DFT results

Formula  Space group  System  Method  Average volume per atom [A^3/atom]  observed
Sc2SeP  P6_3/mmc  -  r²SCAN  19.7  -
ordered MgSiP0.5Sb1.5  C2  -  OFR2  27.1  -
Cu3Si  Cmmm  -  LDA  11.3  -
ZrPtNiZn  Imm2  -  GGA-PBEsol  15.1  -
CaGeO3 perovskite  Pnma  -2.25% biaxial strain in the (100) plane  PET-MAD-S 1.6 (machine-learned potential)  10.1  unstrained CaGeO3 (Pnma): volume = 10.32 Å³/atom (diffraction)
CdZnSnO4  Imma  -  GGA-PBEsol  12.7  -
RhCuTe4  P2/m  -  HSEsol  24.3  -
GaAl2Sb3  Imm2  -  SCAN+rVV10  29.0  -